First-principles data

We ran HSE06@PBE on a sheet of GeBiSbTe4 (R3m) (2 layers) and found that its calculated bandgap energy is 0.78 eV. Experiment gives bulk GeBiSbTe4 (trigonal, R-3m) a band gap of 0.2 eV.
We ran PBE+D3(BJ) on a 2D form of CdI2-type SnSe$_2$ (thickness 1 layer) and found that its calculated bandgap energy is 0.76 eV. As measured, bulk SnSe2 (CdI2 type (C6), P-3m1) has a band gap of 1.0 eV (indirect).
When the (010) surface plane of TiTaNbC$_3$ (Imm2, #44) (4.4 Å slab) is calculated with rev-vdW-DF2, the calculated bandgap energy is 0.00 eV.
We ran DFT-LDA on MoSi2-type Hf$_2$Cu (I4/mmm, #139) and found that its calculated bandgap energy is 0.00 eV.
When a sheet of InSbSeTe2 (R3m) (2 layers) is calculated with r²SCAN+D3(BJ), the calculated bandgap energy is 0.23 eV.
When ordered InSe$_{0.5}$S$_{0.5}$ (P3m1, #156) is calculated with PBE+D3(BJ), the calculated bandgap energy is 0.52 eV.
We ran GGA-PBEsol on a (110)-cut slab of TaB (with a thickness of about 11 Å) and found that its calculated bandgap energy is 0.00 eV.
When the (11-20) surface plane of ordered CdS$_{0.75}$Se$_{0.25}$ (P3m1, #156) (10.6 Å slab) is calculated with HSE06@PBE, the calculated bandgap energy is 2.34 eV.
When the (10-10) surface plane of Ni$_2$Ge (P6$_3$/mmc, #194) (6.9 Å slab) is calculated with GGA-PBEsol, the calculated bandgap energy is 0.00 eV.
When TiWRh$_2$ (P4/mmm, #123) is calculated with rev-vdW-DF2, the calculated bandgap energy is 0.00 eV.
We ran HSE06@PBE on Ca3AsBr3 (Pm-3m) and found that its calculated bandgap energy is 2.69 eV.
When ordered Hg$_{0.4}$Zn$_{0.6}$S (R3m, #160) is calculated with GGA-PBEsol, the calculated bandgap energy is 0.30 eV.
We ran GGA-PBEsol on the (101) surface plane of β-Cu$_2$HgI$_4$ (I-42m, #121) (16.2 Å slab) and found that its calculated bandgap energy is 0.86 eV. In experiments on Cu2HgI4 (I-42m), the band gap is 1.96 eV (film, optical measurement).
We ran DFT-LDA on alpha-quartz GeO$_2$ and found that its calculated bandgap energy is 2.91 eV. As measured, GeO2 (P3121) has a band gap of 6.6 eV (hexagonal, quartz type).
We ran PBE0@PBE on the (11-20) surface plane of GaAlB$_2$N$_4$ (P3m1, #156) (7.2 Å slab) and found that its calculated bandgap energy is 4.15 eV.
We ran GGA-PBEsol on the (010) surface plane of shcherbinaite (V$_2$O$_5$) (17.5 Å slab) and found that its calculated bandgap energy is 1.03 eV. In the lab, bulk V2O5 (orthorhombic layered (Pmmn)) shows an optical gap of 2.38 eV (optical reflectance).